First-principles data

[PBEsol] CoAlGe in No. 129, ε_biax = +2% in the (110) plane: volume = 14 Å³ per atom
[HSE06] FeSi-type manganese monosilicide, ε_biax = +2.25% in the (001) plane (remark: doubtful): volume = 13 Å³ per atom [experiment: unstrained MnSi (P213): volume = 11.82 Å³/atom (diffraction)]
[SevenNet-0 (machine-learned potential)] strontium carbonate (SrCO3) in No. 160: volume = 13 Å³ per atom [experiment: SrCO3 (Pnma): volume = 12.76 Å³/atom (diffraction)]
[AM05] MnRuAuAl in No. 216: volume = 14 Å³ per atom
[HSE03] Ga2AlP2As in P-3m1: volume = 17 Å³ per atom
[HSE06] NaLi2Zr3Rh3Sn3 in No. 44, 3 GPa: volume = 17 Å³ per atom
[PBEsol] monoclinic AlNbO4 in C2/m: volume = 12 Å³ per atom
[r2SCAN] Zr4FeNi in No. 123: volume = 19 Å³ per atom
[r2SCAN+D3(BJ)] zirconium disulfide (ZrS2) in No. 186, [11-20] axis strained uniaxially by +3%: volume = 23 Å³ per atom
[B3LYP+SOC] Ag2CdSiSe4 in No. 121: volume = 27 Å³ per atom
[SG4] Zr2Zn3Ge in No. 25: volume = 17 Å³ per atom
[PBEsol] V3Mo5 in No. 229: volume = 14 Å³ per atom
[HSE06] Hf2V2CN3 in No. 65: volume = 10 Å³ per atom
[SevenNet-l3i5+D3(BJ) (machine-learned potential)] BiSbOS2 in P4/nmm, +1.5% biaxial strain in the (001) plane: volume = 21 Å³ per atom
[HISS] NbRh in P4/mmm: volume = 15 Å³ per atom [experiment: volume = 15.38 Å³/atom (diffraction)]
[PET-OMat-S (machine-learned potential)] La5YAl2C2 in No. 139: volume = 27 Å³ per atom